Computed values

BaSnF6 [R-3] / HSE06 / calculated bandgap 7.87 eV
WOBr4 [I4], start: r²SCAN / GW (G₀W₀@r²SCAN) / calculated bandgap 2.20 eV
Ba2BiScO6 [Fm-3m] / DD-r²SCANH with spin-orbit coupling / calculated bandgap 4.36 eV
GaReNCl7 [Cm] / rev-vdW-DF2 / calculated bandgap 0.71 eV
NaAsTe2 [R-3m] / r²SCAN+rVV10 / calculated bandgap 1.02 eV
pyrite-type ZnS2 / HSE06 / calculated bandgap 2.50 eV [observed: band gap 2.7 eV]
Cu2ZnSiS4 [Pc] / HSE06 with spin-orbit coupling / calculated bandgap 3.10 eV [observed: Cu2ZnSiS4 (α, orthorhombic): band gap 3.25 eV]
LiAgSr2O4 [P4/mmm] / HSE06 / calculated bandgap 2.21 eV
CuInSnTe4 [I-4] / r²SCAN+rVV10 / calculated bandgap 0.19 eV
HgGaF4 [P-1] / HSE06 / calculated bandgap 3.56 eV
RbCa4P3 [R-3m] / HSE06 / calculated bandgap 1.84 eV
CaGaCl3 [R-3] / HSE06 / calculated bandgap 4.59 eV
NiAs-type ZrTe / r²SCAN+rVV10 / calculated bandgap 0.00 eV
RbTlTe3 [C2/c] / HSE06 / calculated bandgap 1.22 eV
Sr3PbO4 [Fmm2], start: r²SCAN / GW (G₀W₀@r²SCAN) / calculated bandgap 3.92 eV
CuSe2Br [P2_1/c] / HSE06+D3 / calculated bandgap 1.95 eV
NaCaAl4 [F-43m] / r2SCAN / calculated bandgap 0.00 eV
tetragonal YNbO4 [I41/a] / r²SCAN+rVV10 / calculated bandgap 4.34 eV [observed: YNbO4 (monoclinic fergusonite, C2/c): band gap 4.55 eV (powder, UV-vis diffuse reflectance)]
ordered CuAs1.5P0.5 [Pc] / HSE06 / calculated bandgap 1.20 eV
Tl2Se3 [C2/c] / HSE06 / calculated bandgap 1.10 eV
LiSrP [P4/nmm], start: r²SCAN / GW (G₀W₀@r²SCAN) / calculated bandgap 1.94 eV
PbLa2S4 [I-42d] / evGW0 / calculated bandgap 3.84 eV
TlAgCdSe2 [P2/m] / HSE06 / calculated bandgap 0.94 eV
LuScSb [P4/nmm] / r²SCAN+rVV10 / calculated bandgap 0.00 eV
CsIn3 [I-4m2] / r2SCAN / calculated bandgap 0.15 eV
Rb3ReNCl5 [P1] / HSE06 / calculated bandgap 2.37 eV
ordered Cs0.5Li0.5N3 [Cmcm] / HSE06 / calculated bandgap 5.01 eV
BaNd2ZnO5 [I4/mcm] / HSE06 (remark: 4f levels left out) / calculated bandgap 4.53 eV
BaTe2O6 [P312] / r²SCAN+rVV10 / calculated bandgap 2.63 eV
CsIrF6 [R-3] / HSE06 / calculated bandgap 1.98 eV
Nb2Pd [Fmmm] / r2SCAN / calculated bandgap 0.00 eV
ordered Cd0.5Zn0.5Se [P3m1], start: r²SCAN / GW (G₀W₀@r²SCAN) / calculated bandgap 1.89 eV [observed: Cd0.5Zn0.5Se (alloy, F-43m): band gap 2.1 eV (experimental value quoted from Adachi's 2009 compilation)]